Calculated properties

scalar-relativistic LDA run on isolated system of one neutral zinc atom and one neutral rhenium atom, lowest electronic state found, relative to the separate atoms (remark: not checked against measurements) finished: E_int at R = 0.8 Å = 437.8 eV, E_int at R = 0.9 Å = 261.2 eV
r2SCAN+rVV10 run on short-circuited Ir/BaTiO3/Ir heterostructure (tetragonal P4mm film, all layers (001)-oriented), 17 cation planes thick, ending in TiO2, fcc Ir strained to fit the film, abrupt single-domain model (remark: the same calculation in HSE06 missed its lab check; carriers spilled into the film in r2SCAN+rVV10, so barriers and fields reflect a pinned band edge, not the interface) finished: electron SBH at the interface on the tail side of the polarization vector = 0.36 eV, electron barrier Φe at the interface with positive bound polarization charge = -0.34 eV, Schottky barrier for holes ΦBp (P away from the contact) = 1.84 eV, hole barrier Φh at the interface with positive bound polarization charge = 2.55 eV
r2SCAN run on 4H-SiC (space group P63mc), N migration by the vacancy mechanism, path: the lowest for long-range travel within one plane, on C's site, paired with a vacancy of C, charge +2 (remark: a rival form or path lies close; the pair may not be bound; the supercell may bias an open shell's anisotropy; not checked against measurements) finished: Em(ΔV/V0 = -1.5%, hydrostatic strain) = 4.444 eV, Em(ΔV/V0 = +1.5%, hydrostatic strain) = 4.282 eV, migration energy at -2% biaxial strain in the (001) plane = 4.537 eV, migration energy at +2% biaxial strain in the (001) plane = 4.225 eV, migration energy at -1% strain under uniaxial stress along [100], most favorable orientation = 4.391 eV, migration energy at +1% strain under uniaxial stress along [100], most favorable orientation = 4.345 eV
rev-vdW-DF2 run on an adlayer of atomic I on Co/Si-terminated CoSi(100), 1.17 nm² cell (remark: not checked against measurements; at best metastable in rev-vdW-DF2) finished: E_f per adsorbate at 7.7 nm⁻² (average, referenced to I2(g)) = -1.15 eV
optB88-vdW//rev-vdW-DF2 run on adsorbed SiH3Cl on Cu(111) (remark: the same calculation in rev-vdW-DF2 missed its lab check) finished: E_ads (negative if bound) = -0.27 eV, formation energy relative to SiH4(g), HCl(g) and H2(g) = -1.06 eV
r2SCAN+rVV10 run on Ru_6 on clean monoclinic ZrO2(-111), lowest form found, unreacted with the surface (remark: this method missed its lab check; rests on an intact structure that is metastable against reacting with the surface; the program warned about an electronic state) finished: cluster binding energy per atom vs. separated adatoms on the surface (positive = bound) = 1.69 eV, adatom detachment energy (one atom, final state an isolated adatom) = 2.12 eV
transition-state theory on r2SCAN+rVV10 run on amorphous Al2O3 film surface with an areal OH density of 7.2/nm², reaction [C5H7O2]* + HfCl4 → Cl* + [C5H7O2]HfCl3* at a full inhibitor layer of acetylacetone (enol) (bound by Hacac + OH* → C5H7O2* + H2O; 3.6 per nm²), less one molecule per cell,, 1.11 nm² cell, gas at 10 Pa (remark: not checked against measurements; a lower path may exist; from a constrained structure, not a true saddle; one patch of a glass that a learned potential made; the slab has a lower form; the top lies beyond the product, and no barrier on the way was located; the top may be a constrained point on the way into the layer; with estimated vibrations) finished: log₁₀ of the Arrhenius prefactor for the surface reaction starting from the adsorbed state, in s⁻¹, at 250 °C = 13.1
rev-vdW-DF2 on r2SCAN+rVV10 geometries run on one H2O molecule on free-standing pristine monolayer InSe (remark: r2SCAN+rVV10 missed its lab check on the few such cases measured; bonds of the sheet break open; partly strain, at r2SCAN+rVV10's lattice constant) finished: energy of the penetration transition state with respect to the free gas = 1.66 eV, penetration barrier relative to the physisorption minimum = 1.80 eV
LAK + Boltzmann transport with a constant mean free path run on SrAg2Si2 (space group No. 139), r2SCAN structure (remark: the same calculation in r2SCAN missed its lab check) finished: apparent carrier concentration from the magnitude of the mean Hall coefficient at 295 K = 17.0 ×10²² cm⁻³, carrier Hall mobility normalised to a mean free path of 1 nm at 295 K = 0.238 cm² V⁻¹ s⁻¹
r2SCAN+rVV10 run on amorphous SiO2 surface model (OH coverage = 4.1 nm⁻²), band of the C-H stretch of CH3 bonded to N (the lower in wavenumber of 2 such; 2 modes per cell) at the reacting site after the step O-H* + SiMe2(NMe2)2 → O-SiMe(NMe2)2* + CH4, 1.5 nm² cell (remark: such values missed their lab check in r2SCAN+rVV10; one small patch, and a learned potential made the glass; the product may have lower forms) finished: intensity-weighted mean harmonic frequency = 2953 cm⁻¹, Morse-corrected vibrational frequency = 2826 cm⁻¹, ν̃_harm with H replaced by ²H = 2131 cm⁻¹
HSE06 run on t-phase HfO2 (P42/nmc) doped with 3.12% Sc (cation-site basis) and 1.56% H (anion-site basis), stress-free, one quasi-random Hf31ScO63H cell (remark: not checked against measurements) finished: mean high-frequency relative permittivity = 4.47
r2SCAN ΔSCF on HSE06 geometries run on SiO2-on-silicon system with (110) substrate orientation, O atom (bonded to 1 H at 1.00 Å and 2 Si at 1.74 Å; bonded to the added H; 2.6 Å into the amorphous SiO2 from the interface) at interstitial H (charge +1; 3.0 Å into the amorphous SiO2 from the interface) in a stack (remark: atoms' shifts narrowly missed their lab check; one small model of the interface) finished: O 1s binding energy shift relative to the average inside the defect-free amorphous SiO2 = 3.15 eV
r2SCAN+rVV10 with PBEsol's Born charges and ε∞ run on N/F co-substituted rutile TiO2 (1 N and 1 F per 16 f.u., each replacing one O), lowest arrangement found, stress-free, space group Fmm2, the ideal rutile cell's axes a ≤ b, single domain at 0 K and fixed strain (remark: this method missed its lab check; functionals disagree on how polar it is; the cell is polar, so this may be a frozen ferroelectric's response; undoped rutile TiO2 comes out much too soft) finished: c-axis relative permittivity between −1 and +1 MV/cm = 238, change in c-axis polarization from 0 to 1 MV/cm = 21.00 μC/cm2, stored energy density ∫E dP from 0 to 1 MV/cm along c = 8.48 J/cm³
r2SCAN on r2SCAN+rVV10 geometries run on Ir(111), with a quarter layer of O in fcc hollows (2×2), N atom (bonded to 2 C and Hf; one of 2 alike) of intact adsorbed Hf(NMe2)4, coverage 0.98 per nm² finished: initial-state Bader charge of N (no core hole) = -1.29 e, N Bader charge (core-hole state, incl. hole charge) = -1.19 e, screening electrons gained by the adsorbate with the core hole (Bader count, which overstates charge transfer) = 0.54, difference between the highest and lowest initial-state N 1s shifts of like atoms = 0.11 eV
B3LYP-D4/C-PCM run on third transition state in the aqueous cleavage of the Ge-O bond of GeCl3-OGeH3 (a cluster model of GeO2) by H2O2 (keeping its O-O bond), 3 further explicit waters, etchant at 1 mol/L, associative path; at this point: H transfer finished: Ge–O distance to the leaving group = 1.921 angstrom, modulus of the imaginary frequency ωi = 506 cm⁻¹
r2SCAN+rVV10 run on bare Mo(110), reaction Mo(MeCp)(CO)2(NO) → O* + C8H7MoNO2* (Mo(MeCp)(CO)2(NO) = dicarbonyl(methylcyclopentadienyl)(nitrosyl)molybdenum), 1.12 nm² cell finished: dTS(N–O) of the bond cleaved in the reaction = 1.60 angstrom, lower bound on the imaginary frequency along the reaction coordinate at the transition state = 498 cm⁻¹, zero-point energy of the transition state less that of the separated reactants = -0.11 eV
ωB97X-D3(BJ) run on gaseous ZrCl4(NCMe), name: (acetonitrile)tetrachlorozirconium finished: zero-point vibrational energy = 1.427 eV
r2SCAN run on O vacancy with added H near the amorphous HfO2/amorphous InGaZn4O7 interface, 0.2 Å into the amorphous HfO2 from interface 1 (remark: one site in one model; the passivant doesn't stay bonded at the defect; this method missed its lab check) finished: O-H bond length, charge state +3 = 0.998 angstrom, harmonic O-H stretch wavenumber, charge state +3 = 3016 cm⁻¹, anharmonic oxygen-hydrogen stretching wavenumber, charge +3 = 2588 cm⁻¹, harmonic O-D bond-stretching wavenumber, charge state q = +3 = 2196 cm⁻¹, O-D stretch frequency including anharmonicity, defect charge +3 = 1976 cm⁻¹
scalar-relativistic Hartree-Fock run on isolated system of one neutral hafnium atom and one neutral gold atom, lowest electronic state found, head-on collision, by centre-of-mass energy (remark: not checked against measurements) finished: turning-point distance for a collision energy of 300 eV = 1.000 angstrom, turning-point distance for a collision energy of 1000 eV = 0.767 angstrom, turning-point distance for a collision energy of 3000 eV = 0.582 angstrom
r2SCAN run on H_i in amorphous InGaZnO4 generated with a cooling rate of 270 K/ps (remark: a learned potential made the glass; not checked against measurements) finished: σ of the lowest one-hop proton barrier to another O over sites, charge +1 = 0.27 eV
scalar-relativistic PBE0 run on isolated system of one neutral carbon atom and one neutral silicon atom, lowest electronic state found, relative to the separate atoms (remark: not checked against measurements) finished: E_int at R = 0.07 Å = 10889.5 eV, E_int at R = 0.1 Å = 6465.4 eV, E_int at R = 0.125 Å = 4543.1 eV, E_int at R = 0.15 Å = 3358.2 eV, E_int at R = 0.2 Å = 2039.2 eV, E_int at R = 0.25 Å = 1344.3 eV
harmonic transition-state theory on RPBE//rev-vdW-DF2 run on Ta(CH3)3Cl* + Al(CH3)2Cl2* → Ta(CH3)4Cl* + Al(CH3)Cl2* step on the (110) surface of Al3Ta with Al termination (remark: the saddle is only one stage's, and another may be higher; DFT didn't follow the whole path) finished: log10 k_fwd (s⁻¹ per site, unit coverages) at 200 °C = -12.4, log10 k_fwd (s⁻¹ per site, unit coverages) at 300 °C = -8.3, log10 k_fwd (s⁻¹ per site, unit coverages) at 400 °C = -5.4, log₁₀(k_−1/s⁻¹), reverse step, per site with θ = 1 for each reacting adsorbate, T = 300 °C = 1.9
DD-RSH-CAM run on YAl3N4 (space group No. 8), substitutional Na on the Y site (NaY), an ordered alloy (remark: this charge state isn't settled) finished: d_min(Na–N), q = +3 = 2.13 angstrom, magnitude of the Na displacement from its lattice site for defect charge +3 = 0.46 angstrom, d_min(Na–N), q = +1 = 2.09 angstrom, magnitude of the Na displacement from its lattice site for defect charge +1 = 0.52 angstrom, d_min(Na–N), q = -1 = 2.15 angstrom, magnitude of the Na displacement from its lattice site for defect charge -1 = 0.12 angstrom
r2SCAN+rVV10//rev-vdW-DF2 run on reaction Al(CH3CH(CH2)CH3)3* → Al(CH3CH(CH2)CH3)2* + CH3CH(CH2)CH3* on Al-terminated θ-CuAl2(001) (remark: the same calculation in rev-vdW-DF2 missed its lab check; no saddle, as the path falls straight to the products) finished: maximum energy along the proposed reaction path, relative to the adsorbed reactant = 0.14 eV, highest energy on the proposed pathway, relative to the vapour-phase reactant = -1.24 eV
optB88-vdW//rev-vdW-DF2 run on elementary step Ru(CH2CHCH2)2* + * → Ru(CH2CHCH2)(CH2CCH2)* + H* on Ru(0001) (remark: the same calculation in rev-vdW-DF2 missed its lab check; the barrier may be far too high, as the path may not begin at the reactant's lowest pose) finished: forward activation barrier from the adsorbed reactant = 0.65 eV
RPBE run on Li2AuIn (space group No. 216) finished: a = 6.6224 angstrom; vs lab value: a = 6.466 Å (diffraction)
harmonic transition-state theory on rev-vdW-DF2 run on *AlCl2 → *AlCl + *Cl on the Al/Ni-terminated NiAl(110) facet (remark: this method missed its lab check on barriers; the saddle has no imaginary mode on a rigid slab) finished: log10 kf(200 °C) in s⁻¹ = 7.8, log10 kf(300 °C) in s⁻¹ = 8.6, log10 kf(400 °C) in s⁻¹ = 9.2, log₁₀(k_−1/s⁻¹), reverse step, per site with θ = 1 for each reacting adsorbate, T = 300 °C = 12.2
LC-ωPBE-D3(BJ)/SMD//B3LYP-D4 with no outer waters run on aqueous-phase ligand exchange between [Ti(OH)4(H2O)2] and CH4N2O yielding [TiO(CH4N2O)(OH)2(H2O)2] + H2O, ligand, in any protonation state: urea (remark: not checked against measurements, and ωB97M-V/SMD's mean absolute error on binding constants is 8.1 log units) finished: logarithm of the equilibrium constant (log_10 K) at 25 °C = 1.6
PBE0-D3(BJ)//ωB97X-D3(BJ) run on gas-phase ion-pair formation e⁻ + Ru(MeCp)2 → Ru(MeCp)⁺ + MeCp⁻ + e⁻ (remark: not checked against measurements) finished: minimum energy thermochemically required for the reaction at 0 K = 9.82 eV
transition-state theory on r2SCAN+rVV10 run on clean amorphous HfO2, reaction [C6H7N]* + MoCl5 → [C6H7N]·MoCl5 at a full inhibitor layer of aniline (bound by aniline → C6H6N* + H*; 1.7 per nm²), 1.19 nm² cell, gas at 10 Pa (remark: not checked against measurements; one patch of a glass that a learned potential made; with estimated vibrations) finished: kB T² d ln k/dT for the reaction from the adsorbed state at 400 °C = 1.53 eV, log₁₀ of the Arrhenius prefactor for the surface reaction starting from the adsorbed state, in s⁻¹, at 400 °C = 13.2, decadic logarithm of the rate coefficient in s⁻¹ for reaction out of the adsorbed state at 400 °C = 1.7, log10 of the reaction probability per surface collision at 400 °C = -6.5
optB88-vdW//rev-vdW-DF2 run on bond cleavage in Ta(NH)F4* yielding Ta(NH)F3* + F* on ε-TaN(10-11) terminated by N atoms (remark: this method puts whole depositions too far uphill) finished: reaction energy for separately adsorbed reactants and products = -1.20 eV
B2GP-PLYP-D3(BJ)//ωB97X-D3(BJ) run on gas-phase bond fission of ReO3F yielding ReO2F + O (remark: not checked against measurements) finished: bond dissociation energy D_0 = 6.12 eV